Calculated properties

formula  space group  system  theory  remark  bulk elastic modulus [GPa]  measured
Cr4AlGa  P4/nmm  2 + 2 superlattice  PBEsol  -  206  -
FeIr2Co  P4/mmm  -  PBEsol  -  288  -
Cr4AsP  P4/nmm  2 + 2 superlattice  r2SCAN  not the ground state; doubtful  86  -
MnCuCo4Sn2  P4/mmm, tetragonal  superlattice period 1 + 1  PBEsol  -  184  -
Ta3W3Au2  R-3, rhombohedral  superlattice period 2 + 2  PBEsol  -  248  -
WPt  Pmma, orthorhombic  -  SevenNet-0 (machine-learned potential)  -  320  -
Ti2TaNbBi2  P4mm  1 + 1 superlattice  PBEsol  -  133  -
FeNiPd3Au  Pmma  2 + 2 superlattice  EAM (force field)  -  175  -
Pt2Mg3Ag3  R-3m, rhombohedral  superlattice period 1 + 1  PET-OMat-S (machine-learned potential)  -  95  -
SrMg2Ge2  I4/mmm, tetragonal  -  PET-OMat-S (machine-learned potential)  -  44  -
CdInSbSe  R3m, rhombohedral  -  PET-OMat-S (machine-learned potential)  -  37  -
TiGaRuIr  P3m1, trigonal  superlattice period 3 + 3  SevenNet-l3i5 (machine-learned potential)  -  234  -
Cs2BiSbTe4  Pm, monoclinic  superlattice period 1 + 1  PET-OMat-S (machine-learned potential)  -  24  -
SrNiPdGaSi  P4/nmm, tetragonal  superlattice period 1 + 1  SevenNet-0 (machine-learned potential)  -  88  -
NiSiGe  P4/nmm, tetragonal  superlattice period 1 + 1  HISS  -  153  -
ScTiAu2  Pmm2  1 + 1 superlattice  HSE06  -  119  -
cubic ScN  -  -  r2SCAN  -  213  bulk modulus 221 GPa (powder, synchrotron XRD in a diamond anvil cell to 53.9 GPa)
Sc2TaNbN4  P3m1, trigonal  superlattice period 3 + 3  PET-MAD-S 1.6 (machine-learned potential)  -  254  -
Zr2CuP2  P6_3/mmc, hexagonal  -  PBEsol  -  156  -
Ag2ScAlO4  P2/m, monoclinic  superlattice period 1 + 1  MACE-MPA-0 (machine-learned potential)  -  142  -
Zr8Rh2CuAg  Pmma, orthorhombic  superlattice period 2 + 2  PET-OMAD-S (machine-learned potential)  -  122  -
MgAsP  C222, orthorhombic  superlattice period 2 + 2  PBEsol  -  44  -
Ti6SnPb  P-3, trigonal  superlattice period 3 + 3  MACE-MPA-0 (machine-learned potential)  -  109  -
Hf2Zr2CuZnGa2  R3m, rhombohedral  superlattice period 4 + 4  SevenNet-0 (machine-learned potential)  -  115  -